Computed values

When a tantalum-on-tin substitution (TaSn) (site 1 of 2) in CdO6Sn2Zn [R3, No. 146] (1/8 substitution) is calculated with RPBE+U, the calculated widest gap in the density of states around EF is 1.607 eV and the calculated gap between the highest occupied and lowest unoccupied levels is 0.000 eV.

When the (001) surface plane of rock-salt SeSn [Fm-3m, No. 225] (slab thickness = 6.0 Å) is calculated with RPBE, the valence band maximum below the vacuum level is 4.30 eV. Experimentally, SeSn (orthorhombic (GeS-type, Pnma)) has an ionisation energy of 4.92 eV ((100) face, XPS secondary cut-off).

We ran MACE-MPA-0 (machine-learned potential) on AlGa3In4O12 [R3, No. 146] and found that its Debye temperature ΘD from the average sound velocity is 505.1 K.

We ran GGA-PBEsol on AsIn4P2Sb [P1, No. 1] and found that its lattice parameter a is 4.295 Å, its unit cell dimension b is 7.472 Å, its length of lattice vector c is 7.474 Å, its ρ is 5.266 g/cc, its nearest-neighbor distance averaged over all atoms is 2.593 Å and its mean bond length at the Sb site for 4-fold coordination is 2.766 Å.